| Formula | Space group | System | Method | Remark | Result | lab value |
|---|---|---|---|---|---|---|
| CaIn2TiO6 | R3, rhombohedral | - | r2SCAN | - | electron effective mass 0.46 m_e | - |
| InZnAsO | R-3m, rhombohedral | - | r2SCAN | - | theoretical band gap 0.00 eV | - |
| LaIr2Zn2B | P4/mmm, tetragonal | - | PBEsol | - | ΔHf -0.53 eV atom⁻¹ | - |
| Cd7Se2Te5 | C2/m | - | PBEsol | - | theoretical band gap 0.00 eV | Cd7Se2Te5 (alloy, F-43m): band gap = 1.39 eV (film, 295 K, band-edge) |
| Sr3As2 (tristrontium diarsenide) | P-3m1, trigonal | - | r2SCAN | doubtful: it relaxed to a cell whose proportions differ from the given one's by over 8% | elastic Debye temperature θD 175.4 K | - |
| In2TlAl2Sb5 | Imm2, orthorhombic | pressure: 3 GPa | PET-OMat-S (machine-learned potential) | - | volume per atom 32.1 Å3/atom | - |
| Mg2Cd3ZnS6 | C222, orthorhombic | - | r2SCAN | - | density ρ 3.803 g/cm^3; mean NN distance 2.433 Å; a-axis lattice constant 5.721 Å; lattice parameter b 17.17 Å; unit-cell parameter c 5.722 Å; average distance from the S site to its 4 nearest neighbors 2.479 Å | - |
| In3Al2P2As3 | R3m, rhombohedral | (0001) plane strained biaxially by +0.5% | HSE06 | - | a-axis lattice constant 4.156 Å; unit-cell parameter c 50.70 Å; density ρ 4.501 g/cm^3; mean NN distance 2.503 Å; d_min(In–first shell) 2.549 Å; longest In–neighbour distance in the first coordination sphere 2.631 Å | - |